Calculated properties

Formula & Symmetry & System & Functional & Volume per atom [Å3/atom] & measured \\
\hline
A15 V3Pd & Pm-3n & - & DFT-HSE06 & 13.5 & volume = 13.96 Å³/atom (diffraction) \\
AlAs & P42/mnm & - & DFT (LDA) & 23.8 & AlAs (F-43m): volume = 22.67 Å³/atom (diffraction) \\
Fe3Pd2Pt2Ni & I4mm & 1 + 1 superlattice & DFT-r2SCAN & 13.6 & - \\
Y2MoO2 & I4/mmm & - & DFT-r2SCAN & 18.9 & - \\